With RPA@r2SCAN, we obtain for WMoCo2 (P4/mmm) a ΔHf of 0.1 eV per atom.
With DFT (r2SCAN), we obtain for BaFe2P4O14 (C2/c) (remark: not the ground state; doubtful: it includes the strain energy of another functional's geometry) a ΔHf of -2.4 eV per atom.
Calculations on Y4HfGe3O14 (R-3m) with DFT (r2SCAN) yield a ΔHf of -3.2 eV per atom.
With MACE-MPA-0 (machine-learned potential), we obtain for ZnH12TeO9 (R3) a ΔHf of -1.2 eV per atom.
With r2SCAN+D3(BJ), we obtain for Sc2H2ClBr3 (P3m1) a ΔHf of -1.7 eV per atom.
Calculations on CaCu2As2 (P4/nmm) with DFT (PBEsol) yield a ΔHf of -0.5 eV per atom.
With PET-OMat-S+D3(BJ) (machine-learned potential), we obtain for Sb4Te2S (R-3m) (remark: doubtful: it relaxed to a cell whose proportions differ from the given one's by over 8%) a ΔHf of -0.1 eV per atom.
With hybrid DFT (HSE06), we obtain for ScSnBr5 (Immm) (remark: doubtful: it includes the strain energy of another functional's geometry) a ΔHf of -1.4 eV per atom.
With DFT (PBEsol), we obtain for PtCu3 (Pm-3m) a ΔHf of -0.1 eV per atom. Experiment gives it a formation enthalpy of -43.19 kJ/mol (powder, direct synthesis calorimetry).
With DFT (PBEsol), we obtain for ordered CdS0.75Te0.25 (C2/c) a ΔHf of -0.4 eV per atom.
Calculations on HfSn3S6Se2 (P3m1) with DFT-LDA (remark: doubtful: it includes the strain energy of another functional's geometry) yield a ΔHf of -0.7 eV per atom.
With DFT (r2SCAN), we obtain for P4Te3 (R-3m) a ΔHf of 0.3 eV per atom.